Computed values

Pb3ZrTi2O9 (space group Cm) by HSEsol → theoretical smallest direct gap 3.841 eV
Mg3GeO4 (space group Cm) by r2SCAN+rVV10 → theoretical smallest direct gap 3.056 eV
WMoO6 (space group Fm-3m), +3% biaxial strain in the (001) plane by LDA (VWN) (remark: doubtful: the gap is so narrow that the bands may be crossed or inverted) → theoretical smallest direct gap 0.076 eV
Ga6P4SbAs (space group Pm), -1.2% biaxial strain parallel to (001) by HSE06@PBE → theoretical smallest direct gap 1.220 eV
InSb3Te6, 2D sheet by HSE → theoretical smallest direct gap 1.074 eV
ScIn2YN4 (space group P3m1) by PBEsol0 → theoretical smallest direct gap 2.361 eV
SnCdSi2O6 (space group C2/c) by HSE06@PBE → theoretical smallest direct gap 4.191 eV
AuTlI4 (space group P21/c), +1.5% biaxial strain in the (001) plane, other dimensions held by rev-vdW-DF2 → theoretical smallest direct gap 0.219 eV
ilmenite-type ZnSnO3 (space group R-3) by r²SCAN → theoretical smallest direct gap 2.274 eV; vs measured: optical gap = 3.7 eV (at an unstated temperature, by optical absorption)
HfSi3O8 (space group P2) by r²SCAN → theoretical smallest direct gap 5.520 eV
cadmium stannate (space group Pbam) by PBE0@PBE → theoretical smallest direct gap 2.490 eV
PbZnTe2 (space group P-6m2) by HSE06@PBE → theoretical smallest direct gap 0.957 eV
1T-hafnium diselenide, applied [11-20]–[0001] shear of +3% by LDA (remark: doubtful: the gap is so narrow that the bands may be crossed or inverted) → theoretical smallest direct gap 1.198 eV; vs measured: unstrained HfSe2 (1T, P-3m1): smallest direct gap = 2.02 eV (reflectivity)
MgY2O4 (space group I4/mmm), at 4 GPa by HSE06@PBE → theoretical smallest direct gap 4.959 eV
HgCd4S4Se (space group I-4m2), on the lattice of PbCd4S4Se by GGA-PBE → theoretical smallest direct gap 0.583 eV
MoSTe (space group R3m) by r²SCAN → theoretical smallest direct gap 1.460 eV
MgPb2TeO6 (space group Fm-3m), +1% biaxial strain parallel to (001) by GGA-PBEsol → theoretical smallest direct gap 2.113 eV
Al2PSb (space group R3m), at 6 GPa by HSE → theoretical smallest direct gap 1.258 eV
high tridymite (silica) by GLLB-SC → theoretical smallest direct gap 10.16 eV; vs measured: SiO2 (P42/mnm): optical gap = 8.75 eV (single crystal, 290 K, optical absorption threshold)
Bi2InSbTe6, 2D sheet by GGA-PBEsol → theoretical smallest direct gap 0.855 eV
MgZn5O6 (space group P-4m2), +1.5% strain applied along the [100] axis by PBE0@PBE → theoretical smallest direct gap 3.370 eV
Ru4Ge3Si (space group R3), +2% biaxial strain parallel to (11-20) by HSE (remark: doubtful: the step to a band edge, which was taken from another method's bands, may not hold here) → theoretical smallest direct gap 0.597 eV
cadmium metasilicate (space group C2/m) by GGA-PBEsol → theoretical smallest direct gap 1.786 eV; vs measured: CdSiO3 (P21/c): band gap = 5.1 eV (powder, 10 K, synchrotron UV-VUV luminescence excitation edge)
dicesium trisulfide (space group Cmc2_1) by PBE0@PBE → theoretical smallest direct gap 3.208 eV
Sn5MgO6 (space group P4mm) by r2SCAN+D3(BJ) → theoretical smallest direct gap 1.649 eV
MgCd2ZnO4 (space group Amm2), -1.2% biaxial strain parallel to (001) by GGA-PBEsol → theoretical smallest direct gap 0.330 eV
WTiMoS6, sheet, -0.5% uniaxial strain in its plane, at right angles to a shortest lattice vector by optB86b-vdW → theoretical smallest direct gap 0.332 eV
LiAuI4 (space group P2_1/c), under biaxial strain of +1.5% in the (001) plane, other dimensions fixed by HSE06@PBE → theoretical smallest direct gap 1.182 eV
rocksalt calcium sulfide by GW (G0W0@PBE) → theoretical smallest direct gap 5.184 eV; vs measured: smallest direct gap = 5.3 eV
Cd2ZnSeTe2 (space group P3m1) by HSE06@PBE → theoretical smallest direct gap 1.144 eV
Si3GeSn2 (space group Imm2), under biaxial strain of +1.5% in the (001) plane, other dimensions fixed by GGA-PBEsol (remark: doubtful: the gap is so narrow that the bands may be crossed or inverted) → theoretical smallest direct gap 0.157 eV
Tl6SiGeF14 (space group Cmmm), -1.2% biaxial strain parallel to (100) by GGA-PBEsol → theoretical smallest direct gap 3.364 eV